DFT (PBE) gives SnSi4C5 [#156] a volume of 12 Å^3/atom. DFT (PBEsol) gives Pd2PtNi5 [#123] (on the lattice of Mn2PtNi5) a net magnetic moment μ of 0.5 μB/atom. PBE+U gives V3CrO4F4 [Ama2] a unit-cell edge length a of 12.42 Å, a b-axis length of 6.677 Å and a c of 6.654 Å. DFT-LDA predicts that AlW3 [Fm-3m] (remark: doubtful) has a mean Fermi velocity ⟨v_F⟩ of 4.752 10⁵ m/s. DFT (r2SCAN) predicts that Ni2AlO4 [#227] has an electronic density of states near the Fermi level (within about 0.4 eV) of 0.425 states/eV per atom, a spin polarisation near the Fermi level of 91.63 % and a largest atomic spin magnetic moment of 1.340 μB. PW91 gives a sheet of Mo4Se7S a computed E_gap of 1.6 eV. EAM (force field) predicts that L12 Ni3Au has a volume of 12 Å^3/atom. DFT (PBEsol) gives Na3LiS4 [P-3m1] (-1.2% biaxial strain in the (0001) plane) (remark: doubtful) a m_h* (harmonic average over directions) of 1.495 m₀. PET-MAD-S 1.6 (machine-learned potential) gives RhPt [#166] (+0.8% biaxial strain in the (0001) plane) a lowest zone-centre optic mode frequency (negative when imaginary) of 131.1 cm⁻¹. DFT (PBEsol) predicts that ScCuSTe [Pmm2] (-3% uniaxial strain along [001], other dimensions held) has a lowest zone-centre optic mode frequency (negative when imaginary) of 86.34 cm⁻¹. HSE06@PBE gives In2B4N3P3 [#38] (at 4 GPa) (remark: doubtful: the step to a band edge, which was taken from another method's bands, may not hold here) a computed E_g^dir of 0.996 eV. DFT (PBEsol) gives MnS2 [Pa-3] a unit-cell edge length a of 5.437 Å, a theoretical density of 4.920 g/cm^3 and a nearest-neighbor distance averaged over all atoms of 2.255 Å. When MnS2 (hauerite, Pa-3) is measured, the density is 3.46 g/cm³ (from specific gravity). DFT (PBEsol) predicts that PtCuGa6 [#187] has a ΔH_f of -0.1 eV per atom. DFT (PBE) gives CaSO4 [#216] (remark: without LO-TO splitting) a maximum zone-center phonon frequency (no LO-TO splitting) of 1058 cm⁻¹. Measurements on CaSO4 (Cmcm) find a highest zone-centre phonon of 1160 cm⁻¹ (Raman). DFT (PBE) gives Sc8InGaAl2N12 [#2] (-4.5% biaxial strain in the (001) plane, other dimensions held) a lowest zone-centre optic mode frequency (negative when imaginary) of 146.6 cm⁻¹. DFT (PBE) predicts that Cs4BiTaF12 [#164] (-3% uniaxial strain along [1-100], other dimensions held) has a nearest-neighbor distance averaged over all atoms of 2.295 Å, a minimum distance from Cs to its nearest neighbors of 2.839 Å and a longest Cs bond length in the first coordination shell of 3.360 Å. PET-OMat-S+D3(BJ) (machine-learned potential) predicts that In2Ga2SSe3 [#156] (+1.5% biaxial strain in the (0001) plane) has a lowest zone-centre optic mode frequency (negative when imaginary) of 19.29 cm⁻¹. DFT (r2SCAN) gives LaBiSc2O6 [I-42m] (remark: doubtful: it includes the strain energy of another functional's geometry) a ΔH_f of -3.1 eV per atom. DFT (PBEsol) gives Mg2AsO5 [#58] (-3% uniaxial strain along [010]) (remark: doubtful) an electronic density of states near the Fermi level (within about 0.4 eV) of 0.481 states/eV per atom. PBEsol+D3(BJ) predicts that SnO [#31] (+1% uniaxial strain along [001]) (remark: doubtful: it relaxed to a cell whose proportions differ from the given one's by over 8%) has a strain energy of 0.232 meV/atom and a longitudinal stress in uniaxial tension (+) or compression (−) of 0.425 GPa. DFT (PBE) gives Ba2TiSnO6 [P4mm] (-2% biaxial strain in the (001) plane) a computed E_gap of 2.4 eV. MACE-MPA-0 (machine-learned potential) predicts that Co7Rh [#38] has a lowest zone-centre optic mode frequency (negative when imaginary) of 120.2 cm⁻¹. RPBE gives TiCrN2 [P3m1] (remark: doubtful: it includes the strain energy of another functional's geometry) an energy relative to the P-3m1 ordering of -14.53 meV/atom. DFT (PBE) gives RbLiTa2O6 [Amm2] (on the lattice of KLiTa2O6) a nearest-neighbor distance averaged over all atoms of 2.023 Å and a mean bond length between the Rb site and its 12 nearest neighbours of 2.879 Å.